{"formula": "intermetallic Fe₃NiCo₂", "sg": "Cmmm, #65", "xc": "hybrid DFT (HSE06)", "remark": "doubtful: the cell isn't fully relaxed; without LO-TO splitting", "highest optical phonon frequency at Γ [cm-1]": 289}
{"formula": "ZnMn₃N antiperovskite", "xc": "DFT (PBEsol)", "lowest zone-centre optic mode frequency (negative when imaginary) [cm-1]": 157.0}
{"formula": "gadolinium rubidium oxide GdRbO₂", "sg": "R3̄m, #166", "xc": "DFT (PBEsol)", "heat of formation [eV atom⁻¹]": -2.5}
{"formula": "cubic Mg₂Si", "case": "ε_biax = +2% in the (001) plane, all other strains zero", "lab value": "unstrained Mg2Si (Fm-3m): smallest direct gap 2.17 eV", "xc": "hybrid DFT (HSE06)", "theoretical lowest direct bandgap [eV]": 2.238, "energy difference ΔE with respect to the unstrained lattice [meV/atom]": 7.716, "mean in-plane stress (negative in compression) [GPa]": 2.792}
{"formula": "lanthanum germanide LaGe₅", "sg": "Immm, #71", "case": "(100) biaxial strain, ε = +2.25%", "lab value": "unstrained LaGe5 (Immm): band gap 0 eV (a metal, no gap)", "xc": "hybrid DFT (HSE06)", "theoretical E_gap [eV]": 0.0}
{"formula": "Pt6MgAl", "sg": "Fm-3m", "xc": "DFT (r2SCAN)", "a [Å]": 7.813, "density ρ [g cm⁻³]": 17.01, "average nearest-neighbor distance ⟨d_NN⟩ [Å]": 2.762}
{"formula": "tantalum titanium germanide TaTiGe", "sg": "I4/mmm, #139", "xc": "hybrid DFT (HSE06)", "remark": "without LO-TO splitting", "highest optical phonon frequency at Γ [cm-1]": 410}
{"formula": "intermetallic MnCoPtNi", "sg": "Pmmm, #47", "xc": "DFT (LDA)", "magnetic moment per atom [μB per atom]": 1.3}
{"formula": "intermetallic Ag₄Hg", "sg": "Immm, #71", "xc": "BEEF-vdW", "remark": "without LO-TO splitting", "highest optical phonon frequency at Γ [cm-1]": 132}
{"formula": "GeIn4STe6", "sg": "P-3m1", "xc": "r2SCAN+rVV10", "density ρ [g cm⁻³]": 6.258, "average nearest-neighbor distance ⟨d_NN⟩ [Å]": 2.879, "a [Å]": 4.181, "lattice constant c [Å]": 23.31, "average of the 6 shortest interatomic distances from the In site [Å]": 2.948}
{"formula": "barium nickel oxide Ba₃NiO₄", "sg": "R3̄c, #167", "case": "+1.2% [112̄0] uniaxial strain", "xc": "MACE-MPA-0+D3(BJ) (machine-learned potential)", "average volume per atom [A^3/atom]": 19}
{"formula": "HfSnPt2Se8", "sg": "P2/m", "case": "-1.2% uniaxial strain along [100]", "xc": "MACE-MPA-0+D3(BJ) (machine-learned potential)", "lowest zone-centre optic mode frequency (negative when imaginary) [cm-1]": -55.99}
{"formula": "titanium molybdenum zirconium nitride Ti₂MoZr₆N₃", "sg": "C2/m, #12", "case": "-1% [010] uniaxial strain", "xc": "DFT (PBEsol)", "DOS within ~0.4 eV of E_F [states/eV per atom]": 0.739, "energy difference ΔE with respect to the unstrained lattice [meV/atom]": 0.770, "σ_uniaxial (tensile > 0) [GPa]": -1.282}
{"formula": "thallium tin gallium fluoride TlSnGaF₆", "sg": "P3, #143", "xc": "DSH", "theoretical lowest direct bandgap [eV]": 7.184}
{"formula": "InGa3AsSb3", "sg": "Cm", "xc": "r2SCAN+SOC", "DOS within ~0.2 eV of E_F [states/eV per atom]": 0.379}
{"formula": "intermetallic Al₃Au₄Sn", "sg": "Im3̄m, #229", "xc": "DFT (r2SCAN)", "density ρ [g cm⁻³]": 11.48, "average nearest-neighbor distance ⟨d_NN⟩ [Å]": 2.852, "a [Å]": 6.587, "average of the 8 shortest interatomic distances from the Al site [Å]": 2.852}
{"formula": "α-quartz SiO₂", "case": "(0001) biaxial strain, ε = +2%", "lab value": "unstrained SiO2 (P3121): volume 12.56 Å³/atom (diffraction)", "xc": "DFT (r2SCAN)", "average volume per atom [A^3/atom]": 13}
{"formula": "Hg5S3Te2", "sg": "Imm2", "xc": "DFT (r2SCAN)", "theoretical E_gap [eV]": 0.0}
{"formula": "Lu2PdAg", "sg": "P4/mmm", "xc": "DFT (PBEsol)", "heat of formation [eV atom⁻¹]": -0.6}
{"formula": "zinc-blende ZnO", "lab value": "ZnO (4-coordinated): bulk modulus 142.6 GPa", "xc": "AFQMC", "bulk modulus [GPa]": 149}
{"formula": "LaRu2GeSi", "sg": "I4mm", "case": "on the lattice of LaCo2GeSi", "xc": "r2SCAN+rVV10", "DOS within ~0.2 eV of E_F [states/eV per atom]": 0.538}
{"formula": "scandium tin sulfide Sc₂SnS₄", "sg": "R3̄m, #166", "xc": "r2SCAN+D3(BJ)", "density ρ [g cm⁻³]": 3.264, "average nearest-neighbor distance ⟨d_NN⟩ [Å]": 2.496, "a [Å]": 3.693, "lattice constant c [Å]": 43.52, "average of the 6 shortest interatomic distances from the Sn site [Å]": 2.579}
{"formula": "calcium scandium oxide CaSc₂O₄", "sg": "Cmcm, #63", "xc": "DFT (r2SCAN)", "remark": "doubtful", "hole eff. mass (directional harmonic avg.) [m0]": 1.319}
{"formula": "intermetallic ZrTiAgIn", "sg": "P4mm, #99", "case": "in the unit cell of ZrTiCuIn", "xc": "WC", "DOS within ~0.2 eV of E_F [states/eV per atom]": 0.763}
{"formula": "intermetallic ZrNb₅", "sg": "Cmmm, #65", "case": "under 7.5 GPa", "xc": "vdW-DF-cx", "DOS within ~0.2 eV of E_F [states/eV per atom]": 1.501}
{"formula": "SnPb3Ge4", "sg": "P3m1", "xc": "DFT (LDA)", "heat of formation [eV atom⁻¹]": 0.2}
{"formula": "intermetallic Sr₂RhGa", "sg": "R3m, #160", "xc": "SevenNet-l3i5 (machine-learned potential)", "heat of formation [eV atom⁻¹]": -0.6}
{"formula": "bismuth iron oxide BiFeO₃", "sg": "Pm, #6", "xc": "LAK", "remark": "not the ground state; doubtful: it includes the strain energy of another functional's geometry", "heat of formation [eV atom⁻¹]": -1.6}
{"formula": "lanthanum yttrium sulfide La₃YS₆", "sg": "P3m1, #156", "case": "(112̄0) biaxial strain, ε = -0.5%", "xc": "hybrid DFT (HSE06)", "theoretical E_gap [eV]": 3.0}
{"formula": "ruthenium nickel aluminum germanide Ru₂Ni₄AlGe₅", "sg": "I4/mmm, #139", "xc": "DFT (PBEsol)", "average volume per atom [A^3/atom]": 13}
{"formula": "Zn2GaAl3O8", "sg": "R-3m", "xc": "DFT (r2SCAN)", "a [Å]": 5.736, "lattice constant c [Å]": 14.21, "density ρ [g cm⁻³]": 5.037, "average nearest-neighbor distance ⟨d_NN⟩ [Å]": 1.925, "shortest Zn–neighbor distance in the first coordination shell [Å]": 1.952, "longest Zn bond length in the first coordination shell [Å]": 1.962}
{"formula": "SrCaMg2", "sg": "C2/m", "xc": "hybrid DFT (HSE06)", "theoretical E_gap [eV]": 0.0}